DFT results

crystal	space group	system	method	remark	calculated VBM–CBM gap [eV]	experimental value
Al$_{4}$MgSe$_{8}$Zn	F$\bar{4}$3m	-	PBEsol	-	1.59	-
zinc-blende GeSn	-	(110) facet, 4.4 Å film, hydrogen-capped	RPBE	-	1.64	-
rock-salt GaN	-	-	PBE0	-	2.33	GaN (hexagonal, P63mc): band gap 3.44 eV (298 K)
Zn3SeTe2	P3m1	(11-20) surface, 4.3 Å film	HSE06@PBE	-	3.26	-
monoclinic HfO2	P21/c	(001) surface, 5.3 Å film	HSE06+D3(BJ)	-	5.86	bulk HfO2 (monoclinic, P21/c): band gap 5.7 eV
β-N$_{4}$Sn$_{3}$	-	(0001) facet, 8.6 Å film	HSE06	doubtful: the cell's symmetry or starting geometry may have kept it from a lower structure	1.02	bulk N4Sn3 (γ, spinel, Fd-3m): band gap 1.6 eV (direct, approximate)
CuGaSeTe	Cc	(010) surface, 12.5 Å film	RPBE	-	0.99	CuGaSeTe (I-42d): band gap 1.4 eV (film, optical transmittance and reflectance)
As$_{3}$Ga$_{2}$In$_{3}$Sb$_{2}$	R3m	(11$\bar{2}$0) facet, 8.8 Å film	SCAN	-	0.89	-
Hf$_{2}$KLaO$_{6}$	Fm$\bar{3}$m	-	HSE06	-	4.55	-
BiLuO3	P3m1	-	HSE06@PBE	-	3.04	-
C$_{2}$GaV	P6$_{3}$mc	(10$\bar{1}$0) facet, 14.3 Å film	optB88-vdW	-	0.18	-
AlGaSb$_{2}$	R3m	(11$\bar{2}$0) facet, 8.8 Å film	PBE	-	0.72	-
CCaFKO$_{3}$	P$\bar{6}$m2	(11$\bar{2}$0) facet, 5.2 Å film	PBE	-	3.84	-
BaHf$_{2}$O$_{6}$Sr	Fm$\bar{3}$m	-	HSE06	-	5.17	-
Ga$_{6}$SSe$_{3}$Te$_{2}$	-	atomically thin sheet	HSE06	-	2.43	-
MoNbS$_{2}$Se$_{2}$	Pm	-	r²SCAN+D3(BJ)	-	0.00	-
Ca$_{3}$SSe$_{2}$	P$\bar{6}$m2	(11$\bar{2}$0) facet, 10.2 Å film	r²SCAN+rVV10	-	2.53	-
Mo$_{2}$Re$_{2}$S$_{3}$Se$_{2}$Te$_{3}$	Cm	-	r²SCAN+D3(BJ)-ATM	-	0.00	-
CoCu$_{3}$	Pm$\bar{3}$m	(111) facet, 4.1 Å film	PW91	-	0.00	-
BGaSb$_{2}$	P3m1	-	PBEsol	-	0.00	-
HfSnSiGeO8	Cm	-	PBE	-	2.28	-
H$_{2}$Sr	Fm$\bar{3}$m	-	HSE06	-	1.74	-
zinc-blende CTa	-	(110) facet, 6.8 Å film	r2SCAN	-	0.29	-
rutile O$_{2}$Ti	P4$_{2}$/mnm	(110) facet, 13.0 Å film	PBEsol	-	2.08	bulk O2Ti (rutile, P42/mnm): band gap 3.0 eV (direct)
Cs2SeBr6	Fm-3m	(111) surface, 12.3 Å film	LDA	-	1.87	-
LiBO2	P21/c	(010) surface, 4.4 Å film	LAK	-	5.95	bulk LiBO2 (P21/c): optical gap 7.56 eV (vacuum-UV transmission cutoff)
Ge$_{2}$S$_{3}$Sb$_{4}$Te$_{5}$	Pm	-	PW91	doubtful: the gap is so narrow that the bands may be crossed or inverted	0.03	-
SeTeZr	P3m1	atomically thin sheet, 4 layers	BLYP	-	0.00	-
Fe$_{2}$SeTe$_{3}$	Pm	-	LDA	-	0.00	-
In$_{2}$SSe	R3m	atomically thin sheet, 1 layer	HSE06@PBE	-	2.51	-
O$_{5}$Ta$_{2}$	Pmmn	(010) facet, 6.5 Å film	LDA	-	1.71	O5Ta2 (phase not stated): band gap 4.0 eV (n-type)
full-Heusler Mn$_{2}$SiV	-	-	PBEsol	-	0.00	-